Simulation summary

PBEsol gives Nb2Ti4C3N3 (Pm, monoclinic) (-0.8% biaxial strain in the (001) plane) a DOS near EF (about ±0.4 eV) of 0.335 states/eV per atom, an E_strained − E_unstrained of 2.292 meV atom⁻¹ and a mean in-plane stress (negative in compression) of -4.463 GPa.

SevenNet-0 (machine-learned potential) gives Mn2FePd3 (Cmmm) (remark: doubtful: it relaxed to a cell whose proportions differ from the given one's by over 8%) a V/N of 13.2 Å³ per atom.

SevenNet-0 (machine-learned potential) gives B2 PdCu a V/N of 13.7 Å³ per atom. Measurements on PdCu (Pm-3m) find a volume of 13.34 Å³/atom (diffraction).

HSE06@PBE gives HfZrO4 (P21/m) a calculated minimum direct band gap of 6.311 eV.